Simulation summary

With HSE06 hybrid DFT, we obtain for TiAs2O5 in P21 a magnetic moment of 0.00 μB per atom. With r2SCAN meta-GGA, we obtain for NdMo6S8 in R-3 (remark: 4f moments left out) a magnetic moment of 0.00 μB per atom. Calculations on B6Nb2Ti in P6/mmm with r2SCAN meta-GGA yield a magnetic moment of 0.00 μB per atom. Calculations on Ag2NaY in P4/nmm with r2SCAN+rVV10 yield a magnetic moment of 0.00 μB per atom. With r2SCAN meta-GGA, we obtain for As4KSc5Te2 in P-3m1 a magnetic moment of 0.00 μB per atom. Calculations on SiC in P63/mmc with r2SCAN meta-GGA yield a magnetic moment of 0.00 μB per atom. Calculations on S3Y2 in Fddd with r2SCANh yield a magnetic moment of 0.00 μB per atom. Calculations on AlB4Ti3 in P63/mmc with r2SCAN meta-GGA yield a magnetic moment of 0.00 μB per atom. With r2SCAN meta-GGA, we obtain for HNi2 in Pbcn (remark: the magnetic order is undecided) a magnetic moment of 0.24 μB per atom. Calculations on Cs2Li5SbTe2 in I4/mmm with HSE06+D3 yield a magnetic moment of 0.00 μB per atom. Calculations on Fe6GaSb3 in P63/m with r2SCAN meta-GGA yield a magnetic moment of 1.64 μB per atom. With HSE06 hybrid DFT, we obtain for Ag24As7O32P in P-4 a magnetic moment of 0.00 μB per atom. With r2SCAN meta-GGA, we obtain for Ca2Ru4Si4Sr in I4mm a magnetic moment of 0.00 μB per atom. With r2SCAN meta-GGA, we obtain for C3Pd2V4 in P-3m1 a magnetic moment of 0.00 μB per atom. With GGA-PBEsol, we obtain for S32V17 in C2/m (remark: the magnetic order is undecided) a magnetic moment of 0.03 μB per atom. With r2SCAN+rVV10, we obtain for AgAsSr2Te in P63/mmc a magnetic moment of 0.00 μB per atom. With r2SCAN+rVV10, we obtain for Bi2Ge2S7 in P1 a magnetic moment of 0.00 μB per atom. Calculations on CuAu-type In0.5Ga0.5As with r2SCANh yield a magnetic moment of 0.00 μB per atom. With r2SCAN meta-GGA, we obtain for ordered Ta0.5Nb2.5Se4 in Pm a magnetic moment of 0.00 μB per atom. Calculations on trirutile MnO6Sb2 with HSE06 hybrid DFT yield a magnetic moment of 0.00 μB per atom. As measured, MnO6Sb2 (trigonal chiral layered, P321) has a saturation moment per atom of 0.5444 μB (powder, in a saturating field, 2.4 K, pulsed-field magnetisation). With r2SCAN meta-GGA, we obtain for CoGeO5Y in Pbam a magnetic moment of 0.00 μB per atom. Calculations on Mg2SnO4 in P4122 with HSE06 hybrid DFT yield a magnetic moment of 0.00 μB per atom. Calculations on Ca2O12Re2TlV in C2/c with r2SCAN meta-GGA yield a magnetic moment of 0.00 μB per atom. Calculations on C27NdTa26 in Fm-3m with r2SCAN meta-GGA (remark: 4f moments left out) yield a magnetic moment of 0.00 μB per atom. Calculations on Cu2MgMn2Ni2Sb5Sc2 in R3m with r2SCAN meta-GGA (remark: the magnetic order is undecided) yield a magnetic moment of 0.66 μB per atom. With r2SCAN meta-GGA, we obtain for O25VW8 in P21/m a magnetic moment of 0.04 μB per atom. With r2SCAN meta-GGA, we obtain for Sr4Ru3O10 in Cmce (remark: the magnetic order is undecided) a magnetic moment of 0.35 μB per atom. With r2SCAN meta-GGA, we obtain for Ba2GaO2Pd in P4/nmm a magnetic moment of 0.00 μB per atom. Calculations on CTa2Te2 in P63mc with rev-vdW-DF2 yield a magnetic moment of 0.00 μB per atom. With r2SCAN meta-GGA, we obtain for K2Zr4O3N3 in P-3m1 a magnetic moment of 0.00 μB per atom. With r2SCAN meta-GGA, we obtain for Co5Si9Th8 in Amm2 (remark: the magnetic order is undecided) a magnetic moment of 0.01 μB per atom. With r2SCAN meta-GGA, we obtain for full-Heusler Co2GeSc a magnetic moment of 0.00 μB per atom.